Computed values

Crystal	Space group	System	Functional	Remark	Theoretical energy gap [eV]	experiment
rhombohedral GaBP2	R3m	-	GGA-PBE	-	0.4	-
In3Se2S	-	nanosheet	LDA	-	1.8	-
Ga2AlPAs2	I-4m2	-	PW91	-	1.4	-
tetragonal Pd4S (palladium sulfide)	P-421c	(001) face, 11.1 Å film	r²SCAN	-	0.0	-
Li2Au5	C2/m	(100) surface, 9.4 Å film	PBE+rVV10L	-	0.0	-
SiO2	Cc	-	GLLB-SC	-	10.0	SiO2 (quartz, P3121): band gap = 9.0 eV (approximate)
Ge5Si	Imm2	(010) surface, 12.1 Å film, hydrogen-capped	WC	-	0.7	-
beta-Ga2O3	-	(110) face, 6.0 Å film	PBE0@PBE	doubtful: the cells may differ in a second way, such as a distortion that only some of them made, so their differences needn't come from the stated change	4.7	bulk Ga2O3 (beta, monoclinic, C2/m): band gap = 4.6 eV (powder, 300 K, diffuse reflectance)
NiAg intermetallic	-	(110)-oriented film, about 8 Å thick	GGA-PBE	-	0.0	-
tetragonal BaPbSn2O6 (barium lead tin oxide)	I-42m	(100) face, 8.8 Å film	GGA-PBE	-	1.0	-
spinel ZnAl2Se4	-	-	PBEsol+U	-	1.6	ZnAl2Se4 (I-4): band gap = 3.52 eV (13 K, optical energy gap)
alpha-LiSiNO	-	(100) face, 13.1 Å film	HSE06@PBE	-	5.1	-